Simulation summary

When CdHgZn6Te8 (Cm) (+3% uniaxial strain along [010], other dimensions held) is calculated with PBEsol, the theoretical smallest direct gap is 0.510 eV.
When Ta2O5 (Cmmm) (+3.6% shear strain between [001] and [100]) is calculated with r2SCAN, the theoretical smallest direct gap is 3.234 eV. Experiment gives unstrained Ta2O5 (Amm2) a band gap of 4.0 eV (powder, diffuse reflectance).
When zinc blende SiSn (-0.75% biaxial strain parallel to (111)) is calculated with PBEsol, the theoretical smallest direct gap is 0.668 eV.
When monoclinic B2 Br3 I3 (Pm, no. 6) (at a pressure of 8 GPa) is calculated with DD-RSH-CAM, the theoretical smallest direct gap is 3.577 eV.
When monoclinic diphosphorus trisulfide (P21/c, no. 14) (at the lattice parameters of As2S3) is calculated with PBE0, the theoretical smallest direct gap is 3.823 eV.
When rhombohedral Bi1 P1 Te1 Zn1 (R-3m, no. 166) (+1% (0001) biaxial strain, out-of-plane dimension fixed) is calculated with HSE06+D3, the theoretical smallest direct gap is 0.975 eV.
We ran r2SCAN on NaCuIn2Se4 (I-42m) and found that its theoretical smallest direct gap is 0.402 eV.
When trigonal Hg1 Mg1 S2 (P3m1, no. 156) is calculated with GW (G0W0 from HSE06), the theoretical smallest direct gap is 2.166 eV.
We ran TASK on double perovskite Ba2CdWO6 and found that its theoretical smallest direct gap is 4.125 eV.
We ran GLLB-SC on monoclinic sodium hydrogen selenide (P21/m, no. 11) (applied [001]–[010] shear of +0.75%) and found that its theoretical smallest direct gap is 5.033 eV.
When LaHfNO2 (Pmma) is calculated with HSE06, the theoretical smallest direct gap is 2.215 eV. In experiments on LaHfNO2 (Pnma), the band gap is 3.35 eV.
We ran GW (G0W0 from r2SCAN) on tetragonal Mn1 Na2 Se4 Si1 (P-4, no. 81) (-0.5% biaxial strain parallel to (100)) and found that its theoretical smallest direct gap is 3.162 eV.
We ran PBEsol on a free-standing 2D crystal of Mg1 S1 Se1 Sn1 (isotropic in-plane strain of +2.25%) and found that its theoretical smallest direct gap is 1.512 eV.
When triclinic C12H10Cl2HgN2O4 (P-1, no. 2) (-4.5% (001) biaxial strain, out-of-plane dimension fixed) is calculated with HSE06+D3, the theoretical smallest direct gap is 3.549 eV and the hole mass (harmonic mean over directions) is 2.487 m_e.
We ran HSE06 on monoclinic Cd1 Pb4 Se3 Te2 (Cm, no. 8) (at the lattice parameters of CdHg4Se3Te2) and found that its theoretical smallest direct gap is 1.382 eV.
We ran DD-r2SCANH on monoclinic C4H9NO4Se (Pc, no. 7) (+1.6% biaxial strain parallel to (001)) and found that its theoretical smallest direct gap is 7.405 eV.